Simulation summary

| crystal | symmetry | system | theory | remark | result | lab value |
|---|---|---|---|---|---|---|
| ordered In0.5Al0.5P | P3m1 | Hg substitutional on Al, 1 in 9 | r2SCAN meta-GGA | doubtful: the k-points may have missed a band edge, or a crossing of bands | calculated widest gap near the Fermi level 1.919 eV | In0.5Al0.5P (alloy, F-43m): smallest direct gap = 2.69 eV (film, 5 K) |
| rhombohedral GeSe | R3m | (11-20) surface, 3.9 Å film | GGA-PBEsol | - | mean distance to the nearest neighbour 2.568 Å; distance between the film's outermost nuclei 1.724 Å; shortest distance between two atoms 2.568 Å | - |